Mg2CdZnO4 (space group Pmm2) / PBEsol / directionally averaged hole effective mass (harmonic mean): 1.272 mₑ / maximum phonon frequency at Γ (simulation cell): 540.0 cm^-1
monoclinic Cu2GeS3 (space group Cc), (010) surface, 5.7 Å film / r2SCAN+D3(BJ)-ATM / valence band maximum below the vacuum level: 5.3 eV
InGaMgO4 (space group R3m), N(O) (next to 3 In and 1 Mg), 6.25% N / PBE+rVV10L / total spin moment per cell: 0.999 Bohr magnetons / largest on-site spin moment: 0.423 Bohr magnetons
InGaN2 (space group Cm), Ge(Ga) (site 1 of 3), 1 in 9 / PBE / substitutional energy: 0.9 eV
Mo (space group Im-3m), (001) surface, 4.7 Å film / PBE (remark: doubtful: it includes the strain energy of another functional's geometry) / γ_surf: 3.4 J/m^2; vs observed: Mo (Im-3m): mean surface energy 1.96 J/m² (at melting point)
Mg4Zn3O7(001) (space group C2/m), 13.4 Å film / revPBE / electron affinity (EA): 3.4 eV
Pb2SSe(11-20) (space group R-3m), 6.4 Å film / r2SCAN / work function: 4.3 eV
YInN2 (space group R-3m), (11-20) surface, 6.9 Å film / PET-OMAD-S (machine-learned potential) / γ_surf: 1.9 J/m^2
Li2Mg3As2Se (space group P4/mmm), P(Se), 1 in 4 / PBEsol / lattice parameter a: 3.831 angstrom / unit-cell edge length c: 10.05 angstrom / mean distance between the dopant and its 6 nearest neighbours: 2.553 angstrom / change in cell volume per atom: 0.034 %
In2GaAl2P5(010) (space group Cm), 4.0 Å film / HSE06@PBE / valence band maximum below the vacuum level: 6.1 eV
SrSi2 (space group P4332), (001) surface, 6.6 Å film / HSE06 / calculated bandgap energy: 0.0 eV; vs observed: bulk SrSi2 (P4332): band gap 0.04 eV (polycrystal, electrical transport)
tetragonal PbTiO3 (space group P4mm), In(Pb), 25% In / AM05 / total spin moment per cell: 0.969 Bohr magnetons / largest on-site spin moment: 0.164 Bohr magnetons
CdZn3S4 (space group P3m1), (11-20) surface, 9.8 Å film / r2SCAN / valence band maximum below the vacuum level: 6.4 eV
chalcopyrite AgGaTe2, Zn(Ga), 1 in 8 / r2SCAN / lattice parameter a: 6.357 angstrom / unit-cell edge length c: 12.12 angstrom / mean distance between the dopant and its 4 nearest neighbours: 2.637 angstrom / change in cell volume per atom: -0.498 %
c-Si(110), 5.8 Å film, hydrogen-capped / r2SCAN (remark: doubtful: it includes the strain energy of another functional's geometry) / surface formation energy with respect to the bulk and H2 molecules: 0.142 J/m^2
Ta4Si3C (space group Pm-3m) / PBE (remark: doubtful: the cell and its end members may not have kept one structure) / mixing energy relative to TaC and TaSi in the Fm-3m structure: 302.4 meV/atom
Ruddlesden-Popper Rb2CdCl4(100), 7.8 Å film / r2SCAN / electron affinity (EA): 2.5 eV
Cd3HgS2Se2 (space group Cm) / GLLB-SC / calculated bandgap energy: 1.0 eV
K, (110) thin film, about 11 Å thick, with Mg for the outermost K / PBE / average nearest-neighbor distance ⟨d_NN⟩: 3.702 angstrom / distance between the outermost atomic planes: 5.228 angstrom / substituent–host nearest-neighbor distance in the film: 3.702 angstrom
Cd2Hg4S3Te3 (space group P3m1) / PBE / ΔE_f: -0.3 eV per atom
ZnHgSSe (space group R3m), (11-20) surface, 4.1 Å film / PBE0@PBE / calculated bandgap energy: 3.4 eV
Sr2InPO6 (space group Fm-3m) / PBEsol / V/N: 11 A^3/atom
LaPtGe(110) (space group I41md), 6.1 Å film / PBEsol (remark: doubtful: it includes the strain energy of another functional's geometry) / γ_surf: 1.1 J/m^2
GaInO3(0001) (space group R-3), 9.4 Å film / PBE+D4 / valence band maximum below the vacuum level: 6.3 eV
Sc2OSeTe(11-20) (space group R3m), 5.5 Å film / PBEsol / electron affinity (EA): 3.8 eV
rhombohedral LaAlO3 (space group R-3c), neutral La-on-Al antisite, 40-atom cell, from the pure elements / PBEsol+D3(BJ) (remark: doubtful: it includes the strain energy of another functional's geometry) / defect formation enthalpy ΔH_f: 4.9 eV
PdZn, (101) film, about 9 Å thick / PBE / near-Fermi-level density of states (DOS, window half-width ≈ 0.2 eV): 0.326 states/eV per atom
AlCo3 (space group Pm-3m) / PET-OMat-S (machine-learned potential) / V/N: 11 A^3/atom
Si2CGe (space group R3m), N(C) (site 2 of 2), 1 in 8 / PET-MAD-S 1.6 (machine-learned potential) / substitutional energy: 0.2 eV
Sc3AlIn2N6 (space group C2/m) / LDA (VWN) / CBM effective mass: 0.53 mₑ
Co3NiSi8 (space group C2/m), neutral Va(Co) (site 2 of 2), 36-atom cell, from the pure elements / r2SCAN / defect formation enthalpy ΔH_f: 2.5 eV
Sb2Te3, 2D sheet / AM05 / calculated bandgap energy: 0.7 eV